{"formula": "SrBa2F6", "sg": "P-3m1", "xc": "DFT (PBE)", "remark": "doubtful", "reciprocal of the direction-averaged inverse hole effective mass [mₑ]": 4.951}
{"formula": "Sc3InAlN5", "sg": "R3m", "xc": "DFT (PBE)", "reciprocal of the direction-averaged inverse hole effective mass [mₑ]": 0.610, "Hill shear modulus [GPa]": 119.3, "E_Hill [GPa]": 298.0, "c11 [GPa]": 385.7, "c12 [GPa]": 121.9}
{"formula": "ordered Ga0.5Al1.5O3", "sg": "Cm", "case": "under uniaxial strain of +2% in the [100] direction", "xc": "DFT (PBE)", "reciprocal of the direction-averaged inverse hole effective mass [mₑ]": 4.275, "E(ε) − E(0) [meV per atom]": 2.004, "uniaxial tensile stress (negative in compression) [GPa]": 3.405}
{"formula": "NaLaAsI", "sg": "P4/mmm", "xc": "DFT (PBE)", "remark": "doubtful: the gap is so narrow that the bands may be inverted", "reciprocal of the direction-averaged inverse hole effective mass [mₑ]": 0.185}
{"formula": "SrAgSeCl", "sg": "P4/nmm", "xc": "DFT (PBE)", "reciprocal of the direction-averaged inverse hole effective mass [mₑ]": 0.656, "Hill shear modulus [GPa]": 15.54, "E_Hill [GPa]": 41.08, "c11 [GPa]": 68.54, "c12 [GPa]": 22.96}
{"formula": "SrBi2TiO6", "sg": "R32", "xc": "BLYP", "reciprocal of the direction-averaged inverse hole effective mass [mₑ]": 0.643}
{"formula": "MgGeNP", "sg": "P3m1", "case": "under uniaxial strain of +2% in the [11-20] direction", "xc": "optB88-vdW", "reciprocal of the direction-averaged inverse hole effective mass [mₑ]": 0.331}
{"formula": "ordered In0.5Ga0.25Al0.25P", "sg": "R3m", "case": "under uniaxial strain of -1.2% in the [11-20] direction", "xc": "vdW-DF2", "reciprocal of the direction-averaged inverse hole effective mass [mₑ]": 0.200}
{"formula": "MgZn2O3", "sg": "Cmc2_1", "case": "+1.5% biaxial strain parallel to (001)", "xc": "DFT (PBE)", "remark": "doubtful", "reciprocal of the direction-averaged inverse hole effective mass [mₑ]": 0.763}
{"formula": "Zr3N2O3", "sg": "Cmc2_1", "case": "-1.5% biaxial strain parallel to (001)", "xc": "AM05", "reciprocal of the direction-averaged inverse hole effective mass [mₑ]": 1.671}
{"formula": "NaMnBi", "sg": "P4/nmm", "case": "+1.5% (110) biaxial strain, out-of-plane dimension fixed", "xc": "DFT-LDA", "reciprocal of the direction-averaged inverse hole effective mass [mₑ]": 0.231, "maximum local spin moment [Bohr magnetons]": 3.748, "expt.": "unstrained NaMnBi (P4/nmm): ordered moment 4.5 μB (for Mn, give or take 0.1, at 16 K, by neutron diffraction)"}
{"formula": "Cd2As2O7", "sg": "C2/m", "case": "on the lattice of Zn2As2O7", "xc": "DFT (PBEsol)", "reciprocal of the direction-averaged inverse hole effective mass [mₑ]": 1.512}
{"formula": "MgB2ZrO6", "sg": "R-3", "case": "-0.75% biaxial strain parallel to (0001)", "xc": "DFT (PBE)", "reciprocal of the direction-averaged inverse hole effective mass [mₑ]": 2.084, "E(ε) − E(0) [meV per atom]": 1.122, "average in-plane stress (tensile positive) [GPa]": -2.361}
{"formula": "Bi2Sb2S3Te3", "sg": "Cm", "case": "+2% biaxial strain in the (010) plane, other dimensions held", "xc": "DFT-LDA", "reciprocal of the direction-averaged inverse hole effective mass [mₑ]": 0.265}
{"formula": "InGaZnO4 (IGZO)", "sg": "R3m", "xc": "DFT (PBE)", "remark": "doubtful", "reciprocal of the direction-averaged inverse hole effective mass [mₑ]": 1.009}
{"formula": "α-lithium gallate", "case": "under uniaxial strain of -1.2% in the [11-20] direction", "xc": "DFT (PBEsol)", "remark": "doubtful", "reciprocal of the direction-averaged inverse hole effective mass [mₑ]": 1.234}
{"formula": "Cs5RbBr6", "sg": "P2/m", "case": "under uniaxial strain of -2.4% in the [100] direction, other dimensions fixed", "xc": "DFT (PBE)", "remark": "doubtful", "reciprocal of the direction-averaged inverse hole effective mass [mₑ]": 1.347}
{"formula": "InGa3N4", "sg": "P3m1", "case": "-3% uniaxial strain along [0001]", "xc": "PBE+D3(BJ)", "reciprocal of the direction-averaged inverse hole effective mass [mₑ]": 0.454}
{"formula": "YAl3O6", "sg": "R3", "xc": "DFT (PBEsol)", "remark": "doubtful", "reciprocal of the direction-averaged inverse hole effective mass [mₑ]": 1.039}
{"formula": "wurtzite AlSb", "sg": "P63mc", "xc": "GLLB-SC", "reciprocal of the direction-averaged inverse hole effective mass [mₑ]": 0.263, "expt.": "AlSb (F-43m): hole mass 0.39 m_e"}
{"formula": "ordered Sc0.5In0.5N", "sg": "R-3m", "xc": "DFT (PBEsol)", "reciprocal of the direction-averaged inverse hole effective mass [mₑ]": 0.400, "Hill shear modulus [GPa]": 110.1, "E_Hill [GPa]": 277.9, "c11 [GPa]": 385.2, "c12 [GPa]": 112.9}
{"formula": "ordered Mg0.5Zn0.5S0.25Te0.75", "sg": "Pmm2", "xc": "DFT (PBEsol)", "reciprocal of the direction-averaged inverse hole effective mass [mₑ]": 0.477}
{"formula": "Al3PAs2", "sg": "P3m1", "xc": "DFT-LDA", "reciprocal of the direction-averaged inverse hole effective mass [mₑ]": 0.261}
{"formula": "WMoSe4", "case": "sheet, +3% biaxial strain in its plane", "xc": "GFN1-xTB (tight binding)", "reciprocal of the direction-averaged inverse hole effective mass [mₑ]": 1.577, "E(ε) − E(0) [meV per atom]": 18.38, "average in-plane stress (tensile positive) [N/m]": 2.919}
{"formula": "Ba2AlTaO6 (barium aluminum tantalate)", "sg": "P4/mmm", "xc": "MS2", "reciprocal of the direction-averaged inverse hole effective mass [mₑ]": 1.424}
{"formula": "NaMnAs", "sg": "P4/nmm", "case": "+2.4% (110) biaxial strain, out-of-plane dimension fixed", "xc": "DFT (PBE)", "remark": "doubtful", "reciprocal of the direction-averaged inverse hole effective mass [mₑ]": 0.379}
{"formula": "MgCdZnTe3", "sg": "P3m1", "xc": "DFT-LDA", "reciprocal of the direction-averaged inverse hole effective mass [mₑ]": 0.233}
{"formula": "KLaHfPbO6", "sg": "F-43m", "xc": "DFT (PBEsol)", "remark": "doubtful", "reciprocal of the direction-averaged inverse hole effective mass [mₑ]": 1.369}
{"formula": "ordered ZnGeAs0.5P1.5", "sg": "C2", "case": "pressure: 1.5 GPa", "xc": "DFT (PBEsol)", "reciprocal of the direction-averaged inverse hole effective mass [mₑ]": 0.179}
{"formula": "ordered Mg0.5Cd0.5Te", "sg": "P3m1", "case": "under +3% shear between [1-100] and [0001]", "xc": "DFT-LDA", "reciprocal of the direction-averaged inverse hole effective mass [mₑ]": 0.260, "E(ε) − E(0) [meV per atom]": 1.041, "shearing stress (τ) [GPa]": 0.339}
{"formula": "MgAlLuO4", "sg": "I4mm", "xc": "DFT (PBEsol)", "reciprocal of the direction-averaged inverse hole effective mass [mₑ]": 1.138}
{"formula": "ordered SrHf0.5Ti0.5O3", "sg": "Amm2", "case": "-2.4% (010) biaxial strain, out-of-plane dimension fixed", "xc": "DFT (PBEsol)", "reciprocal of the direction-averaged inverse hole effective mass [mₑ]": 1.206, "average in-plane stress (tensile positive) [GPa]": -10.48}